Simulation summary

With r2SCAN meta-GGA, we obtain for the (100) facet of AlPt2MgBa (I-4m2, #119) (8.6 Å film) a calculated band gap E_g of 0.00 eV.
With HSE06 hybrid DFT, we obtain for the (11-20) facet of NiAs-type MgTe (12.5 Å film) a calculated band gap E_g of 2.38 eV. Measurements on bulk MgTe (F-43m) find a band gap of 3.5 eV (quoted in the Experimental column of Table 1).
Calculations on the (10-10) facet of β-TeO3 (5.7 Å film) with HISS yield a calculated band gap E_g of 3.35 eV. In the lab, bulk TeO3 (VF3-type rhombohedral (phase I, beta-TeO3), R-3c) shows a band gap of 3.25 eV (powder).
Calculations on the (100) facet of Sc4Ge2O (I4/mmm, #139) (4.1 Å film) with r²SCAN+rVV10 yield a calculated band gap E_g of 0.00 eV.
Calculations on Ir2Cu2S3O3 (Cm) with optPBE-vdW yield a calculated band gap E_g of 0.00 eV.
Calculations on WRb2ClI2Br3 (Fmm2, #42) with HSE06 hybrid DFT (remark: doubtful) yield a calculated band gap E_g of 0.26 eV.
Calculations on Zr3Ba2O8 (C2/m, #12) with HSE06 hybrid DFT yield a calculated band gap E_g of 5.46 eV.
With HSE06 hybrid DFT, we obtain for WTe3O12 (R-3, #148) a calculated band gap E_g of 3.28 eV.
Calculations on ZrFeP (Pnma) with HISS yield a calculated band gap E_g of 0.00 eV.
With r²SCAN+D3(BJ)-ATM+SOC, we obtain for InPdRhY (F-43m, #216) a calculated band gap E_g of 0.00 eV.
With HSE06 hybrid DFT, we obtain for CrCs4Se2S2 (C2, #5) a calculated band gap E_g of 2.12 eV.
Calculations on Hg2PdZr (P4/mmm, #123) with r2SCAN meta-GGA yield a calculated band gap E_g of 0.00 eV.